First-principles data

## L10 FePd, magnetic ordering: ferromagnetic
DFT (PBEsol) results
unit-cell parameter a: 2.668 Å
unit cell dimension c: 3.725 Å
density ρ: 10.16 g cm⁻³
average nearest-neighbour interatomic distance: 2.651 Å
measured: FePd (L1_0, P4/mmm): a = 2.73, c = 3.73 Å (small primitive tetragonal cell)

## tetragonal Ca6CN2Te [P4/mmm]
DFT (PBEsol) results
unit-cell parameter a: 4.667 Å
unit cell dimension c: 9.374 Å
density ρ: 3.319 g cm⁻³
average nearest-neighbour interatomic distance: 2.518 Å

## wurtzite CdSe [P6_3mc], (0001) biaxial strain, ε = -1.2%
DFT (PBE) results
unit-cell parameter a: 4.335 Å
unit cell dimension c: 7.234 Å
density ρ: 5.400 g cm⁻³
average nearest-neighbour interatomic distance: 2.671 Å
minimum first-shell distance around Cd: 2.671 Å
largest Cd–ligand distance in the first coordination shell: 2.685 Å
measured: unstrained CdSe (hexagonal, P63mc): density 5.672 g/cm³ (single crystal); unstrained CdSe (wurtzite, P63mc): a = 4.3, c = 7.007 Å

## β-NiGa
DFT (PBE) results
unit-cell parameter a: 2.920 Å
density ρ: 8.567 g cm⁻³
average nearest-neighbour interatomic distance: 2.529 Å
measured: a = 2.879 Å (β, CsCl type)

## Mg2CdZn5O8 [R3m]
DFT (PBE) results
unit-cell parameter a: 3.297 Å
unit cell dimension c: 65.31 Å
density ρ: 4.990 g cm⁻³
average nearest-neighbour interatomic distance: 2.002 Å
minimum first-shell distance around Mg: 1.987 Å
largest Mg–ligand distance in the first coordination shell: 2.014 Å

## cubic AlN [F-43m], (111) biaxial strain, ε = +2.25%
DFT (PBEsol) results
unit-cell parameter a: 4.432 Å
density ρ: 3.130 g cm⁻³
average nearest-neighbour interatomic distance: 1.901 Å
minimum first-shell distance around N: 1.901 Å
largest N–ligand distance in the first coordination shell: 1.925 Å
ε_zz (z normal to the (111) plane): -0.812 %
measured: unstrained AlN (phase not stated): density 3.26 g/cm³ (298 K, hexagonal); unstrained AlN (zincblende, F-43m): a = 4.38 Å

## orthorhombic ordered Hf0.25Zr0.5Ti0.25O2 [Amm2]
DFT (r2SCAN) results
unit-cell parameter a: 3.547 Å
b lattice parameter: 7.070 Å
unit cell dimension c: 10.45 Å
density ρ: 6.800 g cm⁻³
average nearest-neighbour interatomic distance: 2.000 Å

## ordered Sn0.5Ge0.5S0.5Se0.5, two-dimensional (2D) nanosheet, uniaxial ε = +2% along the shortest lattice translation
DFT (PBEsol) results
unit-cell parameter a: 4.036 Å
b lattice parameter: 4.107 Å
average nearest-neighbour interatomic distance: 2.537 Å
thickness excluding van der Waals radii: 8.108 Å
minimum first-shell distance around Ge: 2.386 Å
largest Ge–ligand distance in the first coordination shell: 2.667 Å

## monoclinic ordered Zr0.5Ti0.5Si0.5Ge0.5 [Pm], at 3 GPa
DFT (LDA) results
unit-cell parameter a: 5.121 Å
b lattice parameter: 3.685 Å
unit cell dimension c: 6.701 Å
density ρ: 6.298 g cm⁻³
average nearest-neighbour interatomic distance: 2.536 Å
minimum first-shell distance around Si: 2.452 Å

## hexagonal Cs3V3C2O12 [P-62m]
PBE+U results
unit-cell parameter a: 9.467 Å
unit cell dimension c: 3.668 Å

## rhombohedral ordered Zr0.8Hf0.2O2 [R-3m], at 12 GPa
DFT (PBEsol) results
unit-cell parameter a: 3.527 Å
unit cell dimension c: 43.20 Å
density ρ: 7.527 g cm⁻³
average nearest-neighbour interatomic distance: 2.158 Å
minimum first-shell distance around Hf: 2.148 Å
largest Hf–ligand distance in the first coordination shell: 2.157 Å

## beta-cristobalite SiO2 [Fd-3m]
DFT (PBE) results
unit-cell parameter a: 7.461 Å
density ρ: 1.921 g cm⁻³
average nearest-neighbour interatomic distance: 1.615 Å
minimum first-shell distance around Si: 1.615 Å
largest Si–ligand distance in the first coordination shell: 1.615 Å
measured: a = 7.12 Å (β-cristobalite, pseudocubic), density 2.2 g/cm³ (β-cristobalite, high-temperature form)

## CuCrO2 [C2/m], -0.5% biaxial strain in the (001) plane
DFT (PBEsol) results
unit-cell parameter a: 4.906 Å
b lattice parameter: 2.944 Å
unit cell dimension c: 5.976 Å
density ρ: 5.876 g cm⁻³
average nearest-neighbour interatomic distance: 1.873 Å
minimum first-shell distance around Cu: 1.841 Å

## ReIrCu2N6 [R-3], at 12 GPa
DFT (PBEsol) results
unit-cell parameter a: 5.029 Å
unit cell dimension c: 13.25 Å
density ρ: 10.12 g cm⁻³
average nearest-neighbour interatomic distance: 1.918 Å
minimum first-shell distance around Re: 1.957 Å
largest Re–ligand distance in the first coordination shell: 1.957 Å

## tetragonal Ru2CoNiSi8 [P4mm]
DFT (PBE) results
unit-cell parameter a: 3.796 Å
unit cell dimension c: 11.74 Å
density ρ: 5.347 g cm⁻³
average nearest-neighbour interatomic distance: 2.371 Å

## In3Ga2AlN6 [P3m1]
DFT (PBEsol) results
unit-cell parameter a: 3.343 Å
unit cell dimension c: 16.42 Å
density ρ: 6.217 g cm⁻³
average nearest-neighbour interatomic distance: 2.003 Å
minimum first-shell distance around Ga: 1.926 Å
largest Ga–ligand distance in the first coordination shell: 2.020 Å

## monoclinic Pb3ZrHfSnO9 [Pm], [100] axis strained uniaxially by -0.5%
DFT (PBEsol) results
unit-cell parameter a: 5.883 Å
b lattice parameter: 4.114 Å
unit cell dimension c: 9.205 Å
density ρ: 9.074 g cm⁻³
average nearest-neighbour interatomic distance: 2.100 Å
minimum first-shell distance around Hf: 1.990 Å

## monoclinic ordered InAl0.5Ga0.5O3 [Cm], (001) biaxial strain, ε = +1.5%
DFT (PBEsol) results
unit-cell parameter a: 13.12 Å
b lattice parameter: 3.250 Å
unit cell dimension c: 5.920 Å
density ρ: 5.674 g cm⁻³
average nearest-neighbour interatomic distance: 1.879 Å
minimum first-shell distance around O: 1.767 Å

## tetragonal Ba2HfTe4 [I4/mmm], (001) biaxial strain, ε = +1.6%
DFT (PBEsol) results
unit-cell parameter a: 5.578 Å
unit cell dimension c: 17.08 Å
density ρ: 6.020 g cm⁻³
average nearest-neighbour interatomic distance: 2.967 Å
minimum first-shell distance around Te: 2.789 Å
largest Te–ligand distance in the first coordination shell: 2.862 Å

## tetragonal Li2MnFeO4 [I-4m2]
DFT (PBE) results
unit-cell parameter a: 4.075 Å
unit cell dimension c: 8.627 Å
density ρ: 4.373 g cm⁻³
average nearest-neighbour interatomic distance: 2.004 Å

## trigonal ordered Sn0.5Ge0.5Se2 [P-3m1]
r2SCAN+D3(BJ) results
unit-cell parameter a: 3.712 Å
unit cell dimension c: 12.35 Å
density ρ: 5.717 g cm⁻³
average nearest-neighbour interatomic distance: 2.637 Å
minimum first-shell distance around Sn: 2.682 Å
largest Sn–ligand distance in the first coordination shell: 2.682 Å

## tetragonal LaYSc2O6 [P4/mmm]
DFT (r2SCAN) results
unit-cell parameter a: 4.026 Å
unit cell dimension c: 8.048 Å
density ρ: 5.268 g cm⁻³
average nearest-neighbour interatomic distance: 2.170 Å

## tetragonal NaGa4 [I4/mmm]
DFT (PBEsol) results
unit-cell parameter a: 4.201 Å
density ρ: 5.050 g cm⁻³
average nearest-neighbour interatomic distance: 2.687 Å
minimum first-shell distance around Na: 3.220 Å
measured: a = 4.23, c = 11.272 Å (diffraction)

## tetragonal SrSnPb2 [P4/mmm], at 1 GPa
DFT (r2SCAN) results
unit-cell parameter a: 4.922 Å
unit cell dimension c: 4.916 Å
density ρ: 8.655 g cm⁻³
average nearest-neighbour interatomic distance: 3.478 Å
minimum first-shell distance around Pb: 3.478 Å
largest Pb–ligand distance in the first coordination shell: 3.481 Å